Ni3Ge2 (#187) | PBEsol | cell length a 3.874 Å | c 4.872 Å | density 8.427 g/cm3 | mean nearest-neighbour distance 2.338 Å
Ir2Cu3Al3 (P-6m2), at 4 GPa | PBE | cell length a 4.192 Å | c 7.620 Å | density 9.394 g/cm3 | mean nearest-neighbour distance 2.453 Å | shortest center-to-vertex distance in the Cu coordination polyhedron 2.420 Å | maximum first-shell Cu–neighbour separation r_max 2.724 Å
Pb2ZnS3 (#164) | PBE | cell length a 4.006 Å | c 20.05 Å | density 6.864 g/cm3 | mean nearest-neighbour distance 2.828 Å
YbMn2SbBi (P3m1), +0.8% uniaxial strain along [0001] | PBEsol | cell length a 4.379 Å | c 7.399 Å | density 8.293 g/cm3 | mean nearest-neighbour distance 2.738 Å | shortest center-to-vertex distance in the Yb coordination polyhedron 3.121 Å | maximum first-shell Yb–neighbour separation r_max 3.152 Å
Al4NPAs2 (Cm), -1.5% biaxial strain in the (001) plane | r2SCAN | cell length a 13.56 Å | lattice constant b 3.700 Å | c 6.492 Å | density 3.454 g/cm3 | mean nearest-neighbour distance 2.156 Å | shortest center-to-vertex distance in the P coordination polyhedron 2.294 Å
zirconium diantimonide (#70) | PBE | cell length a 5.627 Å | lattice constant b 9.392 Å | c 10.68 Å | density 7.880 g/cm3 | mean nearest-neighbour distance 3.103 Å | shortest center-to-vertex distance in the Sb coordination polyhedron 3.103 Å
CaCr2SiO6 (#5) | PBE+U | cell length a 10.04 Å | lattice constant b 8.855 Å | c 5.507 Å | interaxial angle β in the conventional cell 103.5 degrees
akimotoite (magnesium metasilicate) (#148), -1.5% biaxial strain in the (0001) plane | r2SCAN | cell length a 4.660 Å | c 13.63 Å | density 3.904 g/cm3 | mean nearest-neighbour distance 1.795 Å | shortest center-to-vertex distance in the Mg coordination polyhedron 1.974 Å | maximum first-shell Mg–neighbour separation r_max 2.147 Å; vs experiment: unstrained MgSiO3 (akimotoite, R-3): density 3.8 g/cm³; unstrained MgSiO3 (ilmenite, R-3): a = 4.722, c = 13.56 Å (hexagonal setting, powder X-ray diffraction)
tantala (#139), at 6 GPa | PBE | cell length a 5.266 Å | c 9.346 Å | density 5.662 g/cm3 | mean nearest-neighbour distance 1.898 Å | shortest center-to-vertex distance in the Ta coordination polyhedron 1.868 Å | maximum first-shell Ta–neighbour separation r_max 1.920 Å; vs experiment: Ta2O5 (orthorhombic) at ambient pressure: density 8.02 g/cm³ (theoretical density)
Al5InSb6 (P31m), -1% biaxial strain in the (0001) plane | LDA | cell length a 7.470 Å | c 7.215 Å | density 4.668 g/cm3 | mean nearest-neighbour distance 2.646 Å | shortest center-to-vertex distance in the Sb coordination polyhedron 2.622 Å | maximum first-shell Sb–neighbour separation r_max 2.790 Å
Al6Se7 (#11) | PBE | cell length a 8.879 Å | lattice constant b 3.821 Å | c 16.90 Å | density 4.207 g/cm3 | mean nearest-neighbour distance 2.548 Å | interaxial angle β in the conventional cell 100.3 degrees
KBa2Nb3O9 (#164) | PBEsol | cell length a 5.718 Å | c 7.008 Å | density 6.163 g/cm3 | mean nearest-neighbour distance 2.183 Å
MoMnB2 (#109) | PBE | cell length a 3.050 Å | c 16.28 Å | density 7.565 g/cm3 | mean nearest-neighbour distance 2.036 Å
w-indium(III) nitride, +1.5% uniaxial strain along [1-100] | r2SCAN | cell length a 3.586 Å | c 5.706 Å | density 6.802 g/cm3 | mean nearest-neighbour distance 2.167 Å | shortest center-to-vertex distance in the N coordination polyhedron 2.167 Å | maximum first-shell N–neighbour separation r_max 2.176 Å; vs experiment: unstrained InN (hexagonal, P63mc): density 6.88 g/cm³ (298 K); unstrained InN (wurtzite, P63mc): a = 3.538, c = 5.703 Å
ordered Sb2S1.5Se1.5 (#6), +0.5% uniaxial strain along [010] | r2SCAN+D3(BJ) | cell length a 11.34 Å | lattice constant b 3.933 Å | c 11.70 Å | density 5.222 g/cm3 | mean nearest-neighbour distance 2.572 Å | shortest center-to-vertex distance in the S coordination polyhedron 2.460 Å
TiV2Au5 (#72) | PBE | cell length a 5.787 Å | lattice constant b 11.49 Å | c 8.122 Å
KBiZr2O6 (C2/m), -0.75% biaxial strain in the (010) plane | PBE | cell length a 11.81 Å | lattice constant b 5.825 Å | c 5.896 Å | density 4.716 g/cm3 | mean nearest-neighbour distance 2.103 Å | shortest center-to-vertex distance in the O coordination polyhedron 1.898 Å
HgZnO2 (Cmmm), +3.6% uniaxial strain along [100] | PBE | cell length a 8.341 Å | lattice constant b 9.205 Å | c 3.351 Å | density 7.694 g/cm3 | mean nearest-neighbour distance 2.068 Å | shortest center-to-vertex distance in the Zn coordination polyhedron 1.993 Å
TaWMo2Se8 (#8), +2.25% uniaxial strain along [010] | PBE+D3(BJ) | cell length a 25.81 Å | lattice constant b 3.392 Å | c 5.725 Å | density 8.075 g/cm3 | mean nearest-neighbour distance 2.540 Å | shortest center-to-vertex distance in the Ta coordination polyhedron 2.565 Å
FePtPdNi (#65), +0.75% biaxial strain in the (001) plane | PBE | cell length a 7.555 Å | lattice constant b 10.90 Å | c 2.684 Å | density 12.50 g/cm3 | mean nearest-neighbour distance 2.607 Å | shortest center-to-vertex distance in the Ni coordination polyhedron 2.562 Å
MoPt2-type VNi2 | r2SCAN | cell length a 2.503 Å | lattice constant b 3.531 Å | c 7.537 Å | density 8.394 g/cm3 | mean nearest-neighbour distance 2.494 Å | shortest center-to-vertex distance in the Ni coordination polyhedron 2.491 Å; vs experiment: a = 2.559, b = 3.549, c = 7.641 Å (diffraction, on the paper's own axes)
HfW2TiO8 (#10), -2.4% biaxial strain in the (001) plane | r2SCAN | cell length a 4.694 Å | lattice constant b 2.884 Å | c 9.920 Å | density 8.930 g/cm3 | mean nearest-neighbour distance 1.980 Å | shortest center-to-vertex distance in the W coordination polyhedron 1.908 Å
tetragonal TlSe (I4/mcm) | r2SCAN | cell length a 8.146 Å | c 7.084 Å | density 8.006 g/cm3 | mean nearest-neighbour distance 2.897 Å; vs experiment: a = 8.04, c = 7.01 Å (TlSe type), density 8.15 g/cm³ (tetragonal)
Ag4In (#187) | PBEsol | cell length a 2.987 Å | c 23.17 Å | density 10.13 g/cm3 | mean nearest-neighbour distance 2.876 Å